First-principles data

Mg$_{2}$Cd$_{3}$SSe$_{4}$ (R3m), (0001) biaxial strain, ε = -0.75% by PET-MAD-S 1.6 (machine-learned potential) -> energy relative to the unstrained cell 0.846 meV/atom, mean in-plane stress, positive in tension -0.671 GPa
MgZrNi2 (Amm2) by HSEsol+SOC -> computed band gap 0.00 eV
BeCd$_{3}$S$_{2}$Te$_{2}$ (Cm) by PBEsol (remark: doubtful) -> static dielectric constant 14.1
MoSi$_{2}$C$_{3}$ (P3m1) by PBEsol -> formation energy 0.11 eV per atom
CdP$_{2}$ (P$\bar{3}$m1) by LDA (remark: doubtful: it relaxed to a cell whose proportions differ from the given one's by over 8%) -> formation energy 0.12 eV per atom
Ba$_{2}$CoO$_{3}$ (Immm) by LDA -> magnetic moment 0.27 μB per atom
Zn2KBO3Cl2 (#155), (0001) plane strained biaxially by -0.75% by r²SCAN -> computed band gap 4.31 eV; vs observed: unstrained Zn2KBO3Cl2 (R32): optical gap = 6.39 eV (UV absorption)
CsYHgSe$_{3}$ (Cmcm) by PET-OMAD-S (machine-learned potential) -> volume 30.3 Å³ per atom; vs observed: volume = 30.65 Å³/atom (153 K, diffraction)
Sc$_{3}$Hf (Immm) by MACE-MPA-0 (machine-learned potential) -> volume 23.5 Å³ per atom
Ca$_{2}$Ir$_{2}$AlSi (P4mm) by revTPSS -> formation energy -0.69 eV per atom
Mg5ZnS2Te4 (P3m1), +1.2% biaxial strain in the (0001) plane by PBEsol -> computed band gap 1.61 eV
GaY2Ag (Fm-3m) by r²SCAN -> volume 23.4 Å³ per atom
NbRu$_{3}$Si$_{2}$ (P4/mmm) by PBEsol -> elastic constant C33 397.1 GPa, elastic constant C44 86.33 GPa, Drude plasma energy (mean over directions) 5.789 eV, Drude plasma energy (in the basal plane) 6.739 eV, Drude plasma energy (along c) 3.116 eV, resistivity times mean free path, ρλ (mean over directions) 9.213 10⁻¹⁶ Ω m²
KLiCu$_{2}$Br$_{4}$ (I222), uniaxially strained by +0.5% along [010] by HSE06 -> computed band gap 3.46 eV
OsAlCl6 (R-3m) by PET-OMat-S (machine-learned potential) (remark: not the ground state) -> volume 36.7 Å³ per atom
LaYCu$_{2}$S$_{4}$ (P$\bar{3}$m1), (11$\bar{2}$0) biaxial strain, ε = -0.75% by r²SCAN -> mean electronic relative permittivity 5.112, long-wavelength refractive index (mean over directions) 2.261
Be$_{4}$Se$_{3}$O (P$\bar{4}$3m) by PBEsol -> longitudinal speed of sound in a polycrystal 6.564 km/s, transverse speed of sound in a polycrystal 3.910 km/s, elastic Debye temperature 535.5 K
YScRuAg (P4mm) by PBEsol -> lowest optical phonon at the zone centre (negative if imaginary) 96.53 cm⁻¹, resistivity from phonons at 300 K (in the basal plane) 19.13 μΩ cm, resistivity from phonons at 300 K (along c) 10.06 μΩ cm, electron-phonon coupling constant λ 0.274, electrons' mean free path at 300 K 8.984 nm
W$_{2}$V$_{2}$Ge$_{3}$Si$_{5}$ (P4mm) by SevenNet-l3i5 (machine-learned potential) -> volume 13.8 Å³ per atom
Ba$_{3}$SnS$_{4}$O (R3m) by r²SCAN (remark: doubtful) -> hole mass (harmonic mean over directions) 1.081 m_e
La$_{2}$C$_{2}$SO (Cm) by LDA (remark: doubtful: it includes the strain energy of another functional's geometry) -> energy of mixing from LaCO and LaCS in the C2/m structure 159.6 meV/atom
Ge$_{5}$Si$_{3}$C$_{2}$ (R3m) by PBEsol (remark: without LO-TO splitting) -> highest zone-center phonon 630 cm⁻¹
MgTaSb (P4/nmm), keeping the MgHfSb lattice by WC -> density of states within about 0.2 eV of the Fermi level 0.821 states/eV per atom
Ti$_{5}$Cu (Cmmm) by r2SCAN+rVV10 -> density of states within about 0.2 eV of the Fermi level 1.351 states/eV per atom